Calculated properties

Within rSCAN, TaW₃Si₃Ge (Pmm2) is found to have a theoretical bandgap energy of 0.00 eV.
Within DFT-LDA, A15 Nb₃Pt is found to have a theoretical bandgap energy of 0.00 eV. When it is measured, the band gap is 0 eV (A15, a metal, no gap).
Within PBE0@PBE, a freestanding sheet of Bi₄S₃Se₃ (Pm) (layer count 2) is found to have a theoretical bandgap energy of 2.23 eV.
A freestanding sheet of ZrSnN₂Cl₂ was studied in LAK, where its theoretical bandgap energy equals 2.03 eV.
Within r2SCAN meta-GGA, InTe (P6₃/mmc) is found to have a theoretical bandgap energy of 0.70 eV. As measured, InTe (P63/mmc) has a band gap of 2.1 eV (film, 1 layer, scanning tunnelling spectroscopy).
LiCuCl₂ (P3m1) was studied in PBE+U, where its theoretical bandgap energy equals 2.56 eV.
Within r2SCAN+D3(BJ), a freestanding sheet of tolbachite (CuCl₂) (layer count 2) is found to have a theoretical bandgap energy of 0.73 eV.
Within HSE06 hybrid DFT, WS₂ (P6₃/mmc) is found to have a theoretical bandgap energy of 1.36 eV. As measured, it has a band gap of 1.3 eV (2H, bulk).
BaCaSn₂O₆ (I4̄2m) was studied in HSE06+D3(BJ), where its theoretical bandgap energy equals 3.35 eV.
SnPtS₄ (P2/m) was studied in GLLB-SC, where its theoretical bandgap energy equals 1.12 eV.
Within revTPSS, the (001) surface plane of cubic SrSi₂ (6.5 Å thick layer) is found to have a theoretical bandgap energy of 0.00 eV. In experiments on bulk SrSi2 (SrSi2 type, P4332), the band gap is 0.04 eV (thermal gap from carrier density at 180-300 K, Hall carrier density).
Within GLLB-SC, the (100) surface plane of CdHgS₂ (Pmn2₁) (8.5 Å thick layer) is found to have a theoretical bandgap energy of 2.61 eV.
Within PBEsol+D3, the (11-20) surface of CdZn2SSe2 (P3m1) (6.0 Å film) is found to have a theoretical bandgap energy of 2.15 eV.
PbCdSeTe (R3m) was studied in DFT (PBE), where its theoretical bandgap energy equals 0.15 eV.
Ga₄AlAs₅ (I4̄) was studied in HSE06@PBE, where its theoretical bandgap energy equals 1.44 eV. As measured, Al0.2Ga0.8As (alloy, F-43m) has a band gap of 1.7 eV (film, host layers of quantum well solar cell).
A freestanding sheet of Sn₃GeTe₂S₂Se₄ was studied in HSEsol, where its theoretical bandgap energy equals 0.00 eV.
The (112̄0) surface plane of alpha-AgGaO₂ (R3̄m) (6.0 Å thick layer) was studied in HSE06@PBE, where its theoretical bandgap energy equals 2.08 eV. In the lab, bulk AgGaO2 (3-layer polytype, R-3m) shows a band gap of 2.5 eV (powder, diffuse reflectance).
The (111) surface plane of γ′-NbCo₃ (8.3 Å thick layer) was studied in DFT (PBEsol), where its theoretical bandgap energy equals 0.00 eV.
Within r2SCAN meta-GGA, the (010) surface plane of SnGe₂SeTe₂ (Cm) (10.4 Å thick layer) is found to have a theoretical bandgap energy of 0.54 eV.
In₄SbAsP₂ (P4̄2m) was studied in WC, where its theoretical bandgap energy equals 0.00 eV.
The (110) surface plane of sphalerite ZnSe (5.9 Å thick layer) was studied in DFT-LDA, where its theoretical bandgap energy equals 1.80 eV. In the lab, bulk ZnSe (cubic, F-43m) shows a band gap of 2.6 eV.
beta-Ge₃N₄ was studied in HSE06 hybrid DFT, where its theoretical bandgap energy equals 3.72 eV.
The (100) surface plane of Ga₄AlN₅ (I4̄) (7.1 Å thick layer) was studied in DFT (PBE) (remark: doubtful: the gap is so narrow that the bands may be crossed or inverted), where its theoretical bandgap energy equals 0.09 eV. Measurements on Al0.2Ga0.8N (alloy, P63mc) find an optical gap of 3.88 eV (film, 298 K, n-type, on sapphire, transmission cut-off near 320 nm, optical transmission).
Within DFT (PBE), the (112̄0) surface plane of CuInO₂ (R3m) (3.5 Å thick layer) is found to have a theoretical bandgap energy of 0.83 eV.